ScAl3C3 in P63/mmc, +1% uniaxial strain along [0001] / DFT (r2SCAN) / volume: 11.7 Å³/atom; vs measured: unstrained ScAl3C3 (P63/mmc): volume = 11.68 Å³/atom (diffraction)
FePd₂Pt in Pmmm, #47, +1.6% axial strain in the [010] direction / EAM (force field) / volume: 13.9 Å³/atom
CaZrPd₆Si₄ in P6/mmm, #191 / MACE-MPA-0 (machine-learned potential) (remark: without LO-TO splitting) / highest zone-center phonon frequency: 394 cm-1
PtPdTeSe₃ in Pc, #7, biaxially strained by +1% in the (001) plane / rev-vdW-DF2 / longest distance from Te to its first shell of neighbours: 2.630 Å / strain normal to the (001) plane: -0.390 %